Calculated properties

Formula & Symmetry & System & Theory & Mean atomic volume [Å^3/atom] & experimental value \\
\hline
CsPSO2 & Immm, No. 71 & - & HSE06 hybrid DFT & 27 & CsPSO2 (P21/c): volume 23.69 Å³/atom (diffraction) \\
zinc blende boron nitride & - & - & PET-MAD-S 1.6 (machine-learned potential) & 6 & volume 5.91 Å³/atom (diffraction) \\
Zr3TeSe5 & P31m & - & r2SCAN+D3(BJ) & 27 & - \\
TaNiSi & F-43m, No. 216 & -2% isotropic strain within the (001) plane & MACE-MPA-0 (machine-learned potential) & 15 & - \\
MoSi2-type HfPd2 & - & - & PET-OMAD-S (machine-learned potential) & 16 & - \\
LaIrPoO6 & P312 & - & DFT (PBEsol) & 15 & - \\
Pt5AuIn2 & I4/mmm, No. 139 & - & DFT (PBEsol) & 16 & - \\
coloradoite (mercury telluride) & - & - & r2SCAN meta-GGA & 36 & volume 33.50 Å³/atom (diffraction) \\